Calculated properties

- WAl$_3$ [Pm-3m]: PBEsol V/N 15.0 Å³/atom
- VWC [P31m]: PBEsol V/N 11.5 Å³/atom
- vanadium pentafluoride [P4/n], at 6 GPa: r²SCAN+D3(BJ) V/N 10.8 Å³/atom [experiment: VF5 (Pnma) at ambient pressure: volume 14.16 Å³/atom (diffraction)]
- SbGaO$_3$ [Pcca]: r²SCAN+D3(BJ)-ATM V/N 13.2 Å³/atom
- Nb2CSi [Pmn21]: MS1 V/N 14.2 Å³/atom
- SrMgNH [R3m]: PBEsol+D3(BJ) V/N 14.3 Å³/atom
- MgZnCd$_2$Te$_4$ [Cm]: MACE-MPA-0 (machine-learned potential) V/N 34.4 Å³/atom
- BaPd$_2$Ge [R-3m]: r2SCAN V/N 23.5 Å³/atom